Simulation summary

| Formula | Symmetry | expt. | Method | Result |
|---|---|---|---|---|
| CH3B3O3 | I212121, no. 24 | - | DFT-PBE | net magnetization 0.0 μ_B/atom |
| LaHgGa | P63mc | - | DFT-r2SCAN | elastic shear modulus 41 GPa; Young's modulus 101 GPa |
| quadruple perovskite CaCu3Mn4O12 | Im-3 | - | DFT-PBE | E_form -1.5 eV/atom |
| YTe | P63/mmc, no. 194 | - | DFT-PBE | net magnetization 0.0 μ_B/atom |
| K2B12H12 | Fm-3 | - | GW (G₀W₀@r2SCAN) | calculated band gap 8.2 eV |
| Mn2BrCl3 | P21 | - | a study of an altermagnet's splitting in HSE06 (with r2SCAN+U's k-mesh correction) | HSE06-calculated average altermagnetic (AM) splitting of opposite-spin bands 0.081 eV |
| CsK2As7 | P-1, no. 2 | - | r2SCAN+rVV10 | E_form -0.4 eV/atom |
| HfP2S6 | Fdd2, no. 43 | - | DFT-HSE06 | calculated direct gap Eg^dir 3.38 eV |
| defect chalcopyrite CdGa2Te4 | I-4, no. 82 | volume 31.32 Å³/atom (diffraction) | rev-vdW-DF2 | cell volume per atom 32 Å^3/atom |
| Tl2Au4Se3 | Pmmn | - | r2SCAN+rVV10 | cell volume per atom 25 Å^3/atom |
| NaMnCl3 | P6322, no. 182 | - | r2SCAN+U | highest magnetic moment on any atom 4.54 μB; magnetisation μ0M 0.00 T; energetic preference for ferromagnetism over the lowest-lying alternative ordering -20 meV per magnetic atom |
| ZnFeOCl3 | P21, no. 4 | - | r2SCAN+U+rVV10 | highest magnetic moment on any atom 3.54 μB; magnetisation μ0M 0.00 T; energetic preference for ferromagnetism over the lowest-lying alternative ordering -320 meV per magnetic atom |
| CsHgGaF6 | Pmmm, no. 47 | - | r2SCAN+rVV10 | bulk modulus B0 39 GPa |
| Na5InO4 | P-4m2, no. 115 | - | DFT-r2SCAN | net magnetization 0.0 μ_B/atom |
| SrOsO2N | Ima2, no. 46 | - | DFT-r2SCAN | E_form -1.5 eV/atom |
| Lu7Ni2Te2 | Imm2, no. 44 | - | DFT-PBE | ρ_calc 9.75 g/cc; energy relative to competing phases -14 meV atom⁻¹; cohesion energy 4.60 eV/atom; electronic DOS g(EF) 0.84 per eV per atom |